Computed values

We ran HSE06@PBE on K2CaH2I2 (P4/mmm) and found that its calculated band gap Eg is 4.7 eV.
Experimentally, CoLa2O4 (Cmce) has a volume of 13.50 Å³/atom (diffraction). We ran PBEsol on K2NiF4-type CoLa2O4 (no spin) and found that its cell volume per atom is 13 Å³ per atom.